## BiSbSeTe2 (space group R3m)
optB88-vdW results
remark: doubtful: it includes the strain energy of another functional's geometry
formation energy: -0.19 eV/atom

## ordered Hf₀.₅Ti₀.₅SiO₄ (space group I-4m2), Hf_Si⁰ center (site 2 of 2), 36-atom cell, from the pure elements
MS2 results
remark: doubtful: it includes the strain energy of another functional's geometry
formation energy: 1.10 eV

## ordered Cd₀.₇₅Zn₀.₂₅Se₀.₇₅Te₀.₂₅ (space group P3m1), Bi_Te center, 1 in 4
MACE-MPA-0 (machine-learned potential) results
substitution energy: 1.58 eV

## Nb2S3Te (space group Pmn21), sheet, 3 layers
r2SCAN meta-GGA results
computed band gap: 0.00 eV

## In2SeS (space group R3m), sheet, 1 layer
RPBE+D3 results
remark: doubtful
ionization energy: 6.02 eV

## InTe(10-10) surface (space group P6₃/mmc), 7.5 Å film
DFT (PBE) results
remark: doubtful
density of states within about 0.2 eV of the Fermi level: 0.463 states/eV per atom

## Cu2O (space group Pn-3m), Mn substituting for Cu, 1 in 32
DFT (PBE) results
substitution energy: -0.08 eV

## HfO2 (space group P42/nmc), (100) surface, 16.0 Å film
DFT (PBEsol) results
surface energy: 1.42 J/m2

## Rh, (110) film, about 8 Å thick, with Cu for the outermost Rh
rev-vdW-DF2 results
density of states within about 0.2 eV of the Fermi level: 1.418 states/eV per atom

## α-cristobalite SiO2 (space group P41212)
DFT (PBE) results
computed smallest direct gap: 5.480 eV
expt.: SiO2 (P42/mnm): optical gap 8.75 eV (single crystal, 290 K, optical absorption threshold)

## C49 TiSi₂(001) surface, 7.1 Å film
DFT (PBEsol) results
work function: 4.48 eV
expt.: TiSi2 (Fddd): work function 4.53 eV (photoemission in ultrahigh vacuum)

## In4ScAlAs6 (space group P3m1)
DFT (PBEsol) results
hole mass (harmonic mean over directions): 0.129 m_e

## NiGe, (001) film, about 12 Å thick, with Si for the outermost Ge
DFT (PBE) results
work function: 4.43 eV

## NiCoFe(100) surface (space group I4mm), 4.9 Å film
DFT (PBEsol) results
work function: 4.54 eV

## Si₄GeC₃ (space group P3m1)
DFT (PBE) results
density: 3.417 g/cm³
mean distance to the nearest neighbour: 1.959 Å
lattice constant a: 3.050 Å
lattice constant c: 13.33 Å
mean distance from C to its 4 nearest neighbours: 1.881 Å
mean distance from Ge to its 4 nearest neighbours: 2.917 Å

## Re₂C (space group P6₃/mmc), V_C⁰ center, 24-atom cell, C-rich
r2SCAN meta-GGA results
formation energy: 1.87 eV